Simulation summary

With GGA-PBEsol, we obtain for NdRh3C (Pm-3m) ((001) plane strained biaxially by -0.75%) a volumetric mass density of 10.72 g/cc, a mean nearest-neighbour distance of 2.248 angstrom, a min. Nd–1NN distance of 2.927 angstrom, a longest Nd bond length in the first coordination shell of 2.950 angstrom and a strain component in the direction normal to (001) of 0.788 %.
Calculations on RuAg (P-6m2) with GGA-PBE yield a volumetric mass density of 10.97 g/cc, a mean nearest-neighbour distance of 2.747 angstrom, a lattice parameter along the a axis of 2.747 angstrom, a lattice constant c of 4.841 angstrom and a ⟨dNN⟩ (Ru site, 12-fold coordination) of 2.820 angstrom.
Calculations on CaAl2PbO6 (P4/mmm) with GGA-PBE yield a volumetric mass density of 6.046 g/cc, a mean nearest-neighbour distance of 2.045 angstrom, a lattice parameter along the a axis of 3.776 angstrom, a lattice constant c of 7.652 angstrom and a ⟨dNN⟩ (Ca site, 12-fold coordination) of 2.662 angstrom.
Calculations on K2PbSnCl6 (P4/mmm) with r²SCAN yield a volumetric mass density of 2.937 g/cc, a mean nearest-neighbour distance of 3.000 angstrom, a lattice parameter along the a axis of 5.584 angstrom, a lattice constant c of 11.18 angstrom and a ⟨dNN⟩ (Cl site, 2-fold coordination) of 2.793 angstrom.
When ScAg4 (I4/m) is measured, a = 6.574, c = 4.069 Å (diffraction). Calculations on ScAg4 (I4/m) with GGA-PBEsol yield a volumetric mass density of 9.212 g/cc, a mean nearest-neighbour distance of 2.881 angstrom, a lattice parameter along the a axis of 6.523 angstrom, a lattice constant c of 4.037 angstrom and a ⟨dNN⟩ (Ag site, 12-fold coordination) of 2.896 angstrom.
Experimentally, Si (Ia-3) has a density of 2.559 g/cm³ (Si-III (gamma), cubic, metastable, after pressure release) and a = 6.636 Å (diffraction). With GGA-PBE, we obtain for BC8 silicon a volumetric mass density of 2.524 g/cc, a mean nearest-neighbour distance of 2.334 angstrom, a lattice parameter along the a axis of 6.662 angstrom and a shortest Si nearest-neighbor distance of 2.334 angstrom.
With GGA-PBE, we obtain for ReSTe (F-43m) ((001) plane strained biaxially by -0.75%) a volumetric mass density of 8.785 g/cc, a mean nearest-neighbour distance of 2.504 angstrom, a min. Te–1NN distance of 2.819 angstrom, a longest Te bond length in the first coordination shell of 2.831 angstrom and a strain component in the direction normal to (001) of 0.585 %.
When unstrained AlAs (F-43m) is measured, the density is 3.79 g/cm³ (298 K). With GGA-PBE, we obtain for cubic aluminum arsenide (+2.4% [001] uniaxial strain) a volumetric mass density of 3.562 g/cc, a mean nearest-neighbour distance of 2.490 angstrom, a min. As–1NN distance of 2.490 angstrom, a longest As bond length in the first coordination shell of 2.490 angstrom and an average transverse strain of -0.739 %.
In experiments on Al7Te10 (R32), a = 14.395, c = 17.932 Å (crystal structure determination). Calculations on Al7Te10 (R32) with GGA-PBE yield a volumetric mass density of 4.213 g/cc, a mean nearest-neighbour distance of 2.630 angstrom, a lattice parameter along the a axis of 14.82 angstrom, a lattice constant c of 18.21 angstrom and a ⟨dNN⟩ (Al site, 4-fold coordination) of 2.669 angstrom.
Calculations on Ba2CrNiO6 (P4/mmm) with GGA-PBE yield a volumetric mass density of 6.109 g/cc, a mean nearest-neighbour distance of 2.048 angstrom, a lattice parameter along the a axis of 3.832 angstrom, a lattice constant c of 8.909 angstrom and a ⟨dNN⟩ (Cr site, 6-fold coordination) of 1.875 angstrom.
With PBE+D3(BJ), we obtain for HfZrSe4 (P-3m1) a volumetric mass density of 6.679 g/cc, a mean nearest-neighbour distance of 2.676 angstrom, a lattice parameter along the a axis of 3.725 angstrom, a lattice constant c of 12.12 angstrom and a ⟨dNN⟩ (Zr site, 6-fold coordination) of 2.683 angstrom.
With r²SCAN, we obtain for InBAsSb (Pm) a volumetric mass density of 5.832 g/cc, a mean nearest-neighbour distance of 2.359 angstrom, a lattice parameter along the a axis of 5.973 angstrom, a cell length b of 3.597 angstrom, a lattice constant c of 8.567 angstrom and a β (conventional cell) of 94.48 degrees.